Calculated properties

Formula & Space group & System & Functional & Remark & Result & lab value \\
\hline
CaGa4O7 & C2/c & Mo substituting for Ga (site 2 of 2), 1 in 16 & DFT (r2SCAN) & doubtful: two programs disagree under PBEsol & largest local spin magnetic moment μ$_{spin}$ 0.643 μ_B & - \\
SrPuO$_{4}$ & R$\bar{3}$m, rhombohedral & - & N12 & - & largest local spin magnetic moment μ$_{spin}$ 2.618 μ_B & - \\
Rb$_{2}$ReCl$_{6}$ & Fm$\bar{3}$m, cubic & (111) facet, 17.2 Å thick film & DFT-PBEsol & not the ground state & largest local spin magnetic moment μ$_{spin}$ 1.915 μ_B & - \\
1T-SiTe$_{2}$ & - & manganese atom occupying a silicon lattice site, 1 out of 9 & PBEsol+SOC & - & largest local spin magnetic moment μ$_{spin}$ 2.822 μ_B; largest orbital moment magnitude on any atom 0.064 μ_B & - \\
NaLa$_{2}$FeO$_{6}$ & R$\bar{3}$, rhombohedral & - & DFT-PBEsol & - & largest local spin magnetic moment μ$_{spin}$ 2.260 μ_B & - \\
Hf$_{3}$VTe$_{8}$ & R$\bar{3}$m, rhombohedral & two-dimensional crystal, 1L nanosheet & r2SCAN+D3(BJ) & doubtful & largest local spin magnetic moment μ$_{spin}$ 1.921 μ_B & - \\
MoO$_{2}$ & Fm$\bar{3}$m, cubic & (311) facet, 8.9 Å thick film & r2SCAN+D3(BJ)-ATM & - & largest local spin magnetic moment μ$_{spin}$ 1.426 μ_B & - \\
zircon GdVO$_{4}$ & - & - & hybrid DFT (HSE06) & - & largest local spin magnetic moment μ$_{spin}$ 6.884 μ_B & - \\
TiMnRhGe & - & (110) film, about 13 Å thick, with Pb for the outermost Ge & hybrid DFT (HSE06) & - & largest local spin magnetic moment μ$_{spin}$ 4.117 μ_B & - \\
V$_{2}$AgO$_{6}$ & P$\bar{1}$, triclinic & (100) facet, 10.4 Å thick film & hybrid DFT (HSE06) & - & largest local spin magnetic moment μ$_{spin}$ 0.535 μ_B & - \\
Sc2V3O8 & C2/m & (100) surface, 9.9 Å film & DFT (r2SCAN) & - & largest local spin magnetic moment μ$_{spin}$ 1.342 μ_B & - \\
MnSb2O6 & P-31m & - & AM05+U & - & largest local spin magnetic moment μ$_{spin}$ 4.653 μ_B & MnSb2O6 (P321): ordered moment = 4.12 μB (for Mn, 6 K, neutron powder diffraction) \\
wurtz-stannite Cu$_{2}$FeSiS$_{4}$ & - & - & DFT (r2SCAN) & - & largest local spin magnetic moment μ$_{spin}$ 3.314 μ_B & ordered moment = 2.9 μB (for Fe, 2 K, neutron powder diffraction) \\
RbCrCl$_{3}$ & C2/c, monoclinic & (110) facet, 12.0 Å thick film & HSEsol & not the ground state & largest local spin magnetic moment μ$_{spin}$ 3.604 μ_B & - \\
CaHSBr & P6$_{3}$mc, hexagonal & selenium atom occupying a bromine lattice site, 1 out of 18 & hybrid DFT (HSE06) & doubtful: differences from other cells or methods may come from unequal k-meshes, smearings or other settings & largest local spin magnetic moment μ$_{spin}$ 0.716 μ_B & - \\
Ho$_{2}$CF$_{2}$ & P$\bar{3}$m1, trigonal & - & HSE12 & - & largest local spin magnetic moment μ$_{spin}$ 3.976 μ_B & - \\
CrOF3 & P41 & - & DFT (LDA) & - & largest local spin magnetic moment μ$_{spin}$ 1.128 μ_B & - \\
CrN & I4/mmm, tetragonal & - & DFT (r2SCAN) & - & largest local spin magnetic moment μ$_{spin}$ 2.442 μ_B & CrN (orthorhombic antiferromagnetic, Pnma): ordered moment = 2.36 μB (for Cr, neutron diffraction) \\
BaInVF$_{6}$ & P3m1, trigonal & - & PBEsol+U & - & largest local spin magnetic moment μ$_{spin}$ 1.832 μ_B & - \\
HNiOCl & R3m, rhombohedral & - & DFT-PBEsol & - & largest local spin magnetic moment μ$_{spin}$ 1.524 μ_B & - \\
CuInHf$_{2}$O$_{6}$ & R3, rhombohedral & neutral indium-on-hafnium antisite defect (site 1 of 2), 40-atom supercell & r2SCAN+rVV10 & - & largest local spin magnetic moment μ$_{spin}$ 0.226 μ_B & - \\
BaMoF$_{6}$ & - & slab model of the (11$\bar{2}$0) surface, thickness t ≈ 11 Å (ordered-cell indices) & hybrid DFT (HSE06) & - & largest local spin magnetic moment μ$_{spin}$ 1.733 μ_B & - \\
Ga$_{2}$V$_{2}$O$_{7}$ & C2/m, monoclinic & (110) facet, 9.7 Å thick film & hybrid DFT (HSE06) & - & largest local spin magnetic moment μ$_{spin}$ 1.397 μ_B & - \\
NdTlS$_{2}$ & R$\bar{3}$m, rhombohedral & (11$\bar{2}$0) facet, 4.1 Å thick film & PBEsol+SOC & - & largest local spin magnetic moment μ$_{spin}$ 2.863 μ_B; largest orbital moment magnitude on any atom 1.879 μ_B & - \\